Computed values

Ba5Ta4O15 [P-3m1] by revPBE => high-frequency relative permittivity 4.64
IrO2 [P42/mnm] by DFT-LDA => unit-cell edge length a 4.433 angstrom, c-axis length 3.136 angstrom [measured: a = 4.49, c = 3.14 Å (rutile)]
CaV2O6 [C2/m, no. 12] by revPBE+D3 (remark: it relaxed far from the starting structure) => unit-cell edge length a 9.402 angstrom, lattice constant b 3.580 angstrom, c-axis length 7.148 angstrom, β 111.48 deg [measured: a = 10.063, b = 3.674, c = 7.04 Å (powder, synchrotron X-ray diffraction, on the paper's own axes)]
GaBr3 [P2_1/c, no. 14] by MS2 => theoretical VBM–CBM gap 3.91 eV
BaMn2P2 [I4/mmm, no. 139] by BLYP => atomic volume 21.5 Å³ per atom [measured: volume 21.29 Å³/atom (diffraction)]
LiMnPO4 [Pnma, no. 62] by r2SCAN+U => Mn spin magnetic moment ms 4.25 Bohr magnetons [measured: ordered moment 5.2 μB (olivine, for Mn, neutron diffraction)]
Er3Al5O12 [Ia-3d, no. 230] by vdW-DF2 => atomic volume 11.3 Å³ per atom [measured: volume 10.72 Å³/atom (102 K, diffraction)]
cubic Y2O3 [Ia-3] by vdW-DF2 => bulk modulus B 130 GPa [measured: bulk modulus 145 GPa]
TiCl4 [P21/c] by BEEF-vdW => atomic volume 34.2 Å³ per atom [measured: volume 29.62 Å³/atom (150 K, diffraction)]
CaFe4Sb12 [Im-3] by PBE+U (remark: in its own antiferromagnetic order) => magnetic moment 0.00 μB/atom
ferruccite (NaBF4) [Cmcm, no. 63] by HSE06 hybrid DFT => theoretical lowest direct bandgap 10.46 eV
YbTe [Fm-3m], on the r2SCAN+rVV10 structure by HSE06 with spin-orbit coupling => theoretical lowest direct bandgap 0.82 eV
tetragonal CsPb2Br5 by HSEsol => theoretical VBM–CBM gap 3.81 eV [measured: optical gap 3.54 eV (tetragonal layered, powder, solid-state electronic absorption)]
K4Si23 [Pm-3n, no. 223] by HSEsol => ΔEf -0.01 eV/atom
ceria (CeO2) [Fm-3m], on the r2SCAN structure by r2SCANh => theoretical lowest direct bandgap 3.21 eV [measured: smallest direct gap 3.27 eV (cubic fluorite, powder, UV-vis absorption)]
NaBH4 [P4_2/nmc, no. 137] by HSE06+D3 => bulk modulus B 25 GPa [measured: bulk modulus 22.2 GPa (tetragonal)]
cubic Sc2O3 by r2SCAN+D4 => atomic volume 11.8 Å³ per atom [measured: volume 11.92 Å³/atom (diffraction)]
CoTiO3 [R-3, no. 148] by r2SCANh => theoretical VBM–CBM gap 2.92 eV [measured: band gap 2.2 eV]
tetragonal PdS by r2SCAN meta-GGA => ΔEf -0.46 eV/atom [measured: formation enthalpy -75 kJ/mol]
SbTeI [C2/m, no. 12] by AM05 => ΔEf -0.22 eV/atom [measured: formation enthalpy -55.9 kJ/mol (at 298 K, by electromotive force measurements)]
EuIn2As2 [P6_3/mmc, no. 194] by HSE06 hybrid DFT => ΔEf -0.74 eV/atom
cubic SrTiO3 by DFT (PBE) => NAC-corrected ω_max at Γ 731 1/cm
TiNiSb [F-43m] by vdW-DF3-opt2 => atomic volume 17.2 Å³ per atom [measured: volume 16.92 Å³/atom (diffraction)]
ferberite (FeWO4) by LAK => ΔEf -2.16 eV/atom [measured: formation enthalpy -1154.8 kJ/mol (ferberite, 298.15 K)]
antifluorite K2Se [Fm-3m], on the r2SCAN+rVV10 structure by HISS => theoretical lowest direct bandgap 3.54 eV
LaTe3 [Cmcm, no. 63] by revPBE+D3 => atomic volume 30.3 Å³ per atom
ZnCo2O4 [Fd-3m, no. 227] by LAK => theoretical lowest direct bandgap 2.07 eV [measured: ZnCo2O4 (Fd-3m): optical gap 2.26 eV (film, optical transmission)]
strontianite (SrCO3) [Pnma, no. 62] by PBE0 => ΔEf -2.38 eV/atom [measured: formation enthalpy -1218.4 kJ/mol (298 K)]
schafarzikite (FeSb2O4) by r2SCAN+U => atomic volume 16.0 Å³ per atom [measured: volume 15.60 Å³/atom (diffraction)]
SiP2O7 [Pa-3] by revTPSS => ΔEf -2.30 eV/atom
Ta4AlC3 MAX phase by SCAN => atomic volume 12.6 Å³ per atom [measured: volume 12.64 Å³/atom (293 K, diffraction)]
ScAg2 [I4/mmm, no. 139] by BEEF-vdW => atomic volume 19.5 Å³ per atom